{"compound": "ZnMg3S4", "space_group": "P-43m, #215", "method": "WC", "formation energy from the elements [eV atom⁻¹]": -1.28}
{"compound": "lautite (CuAsS)", "method": "rSCAN", "remark": "doubtful: it includes the strain energy of another functional's geometry", "formation energy from the elements [eV atom⁻¹]": -0.25, "experiment": "formation enthalpy -64.3 kJ/mol (at 298 K, by electromotive force measurements)"}
{"compound": "BiRu3Hf3AsP", "space_group": "P-6, #174", "method": "LDA", "formation energy from the elements [eV atom⁻¹]": -0.67}
{"compound": "VZrP", "space_group": "Pnma, #62", "method": "LDA", "remark": "doubtful: it includes the strain energy of another functional's geometry", "formation energy from the elements [eV atom⁻¹]": -1.23}
{"compound": "SnCuAg", "space_group": "I4/mmm, #139", "method": "r²SCAN", "formation energy from the elements [eV atom⁻¹]": 0.09}
{"compound": "chalcopyrite CdSnAs2", "space_group": "I-42d", "method": "GGA-PBEsol", "formation energy from the elements [eV atom⁻¹]": -0.09, "experiment": "formation enthalpy -60.7 kJ/mol"}
{"compound": "V5S4", "space_group": "I4/m, #87", "method": "PET-OMat-S (machine-learned potential)", "formation energy from the elements [eV atom⁻¹]": -0.91}
{"compound": "Pb4SSe2Te", "space_group": "Pmmm, #47", "method": "GGA-PBE", "formation energy from the elements [eV atom⁻¹]": -0.50}
{"compound": "Hf2MgO5", "space_group": "Cmcm, #63", "method": "PW91", "remark": "doubtful: it includes the strain energy of another functional's geometry", "formation energy from the elements [eV atom⁻¹]": -3.44}
{"compound": "Cd5SSe2Te2", "space_group": "R3m", "method": "PBE+D3", "remark": "doubtful: it includes the strain energy of another functional's geometry", "formation energy from the elements [eV atom⁻¹]": -0.59}
{"compound": "Pt2Co5Fe3", "space_group": "P4/mmm, #123", "method": "r²SCAN", "remark": "doubtful: it includes the strain energy of another functional's geometry", "formation energy from the elements [eV atom⁻¹]": -0.18}
{"compound": "MgZn3Si4O12", "space_group": "C2", "method": "MACE-MPA-0 (machine-learned potential)", "formation energy from the elements [eV atom⁻¹]": -2.54}
{"compound": "NaCl-type CaTe", "method": "WC", "remark": "doubtful: it includes the strain energy of another functional's geometry", "formation energy from the elements [eV atom⁻¹]": -1.73, "experiment": "formation enthalpy -263.6 kJ/mol (B1, 298.15 K)"}
{"compound": "ReMoNb2S8", "space_group": "Pmm2, #25", "method": "PET-MAD-S 1.6 (machine-learned potential)", "remark": "doubtful: it includes the strain energy of another functional's geometry", "formation energy from the elements [eV atom⁻¹]": -0.96}
{"compound": "WSSe", "space_group": "R3m, #160", "method": "LDA", "formation energy from the elements [eV atom⁻¹]": -0.82}
{"compound": "NiPd2IrGe2", "space_group": "P-4m2, #115", "method": "PET-OMat-S (machine-learned potential)", "formation energy from the elements [eV atom⁻¹]": -0.39}
{"compound": "Cd4TeSe3", "space_group": "P-43m, #215", "method": "BLYP", "formation energy from the elements [eV atom⁻¹]": -0.64}
{"compound": "HfTiSi4", "space_group": "P21/m", "method": "LDA", "remark": "doubtful: it includes the strain energy of another functional's geometry", "formation energy from the elements [eV atom⁻¹]": -0.67}
{"compound": "Sn3In", "space_group": "Fm-3m, #225", "method": "PET-MAD-S 1.6 (machine-learned potential)", "formation energy from the elements [eV atom⁻¹]": 0.18}
{"compound": "Ca3GeO", "space_group": "Imma, #74", "method": "PBEsol+D3(BJ)", "remark": "doubtful: it includes the strain energy of another functional's geometry", "formation energy from the elements [eV atom⁻¹]": -1.76}
{"compound": "LiNa3C2O6", "space_group": "Cm, #8", "method": "MACE-MPA-0+D3(BJ) (machine-learned potential)", "formation energy from the elements [eV atom⁻¹]": -1.93}
{"compound": "Ga2Al3As3Sb2", "space_group": "R3m, #160", "method": "GGA-PBE", "formation energy from the elements [eV atom⁻¹]": -0.29}
{"compound": "GaSBr", "space_group": "Pmmn, #59", "system": "free-standing 2D crystal, 1 layer", "method": "PET-OMat-S+D3(BJ) (machine-learned potential)", "formation energy from the elements [eV atom⁻¹]": -0.78}
{"compound": "W3HfO8", "space_group": "P1, #1", "method": "GGA-PBE", "formation energy from the elements [eV atom⁻¹]": -1.98}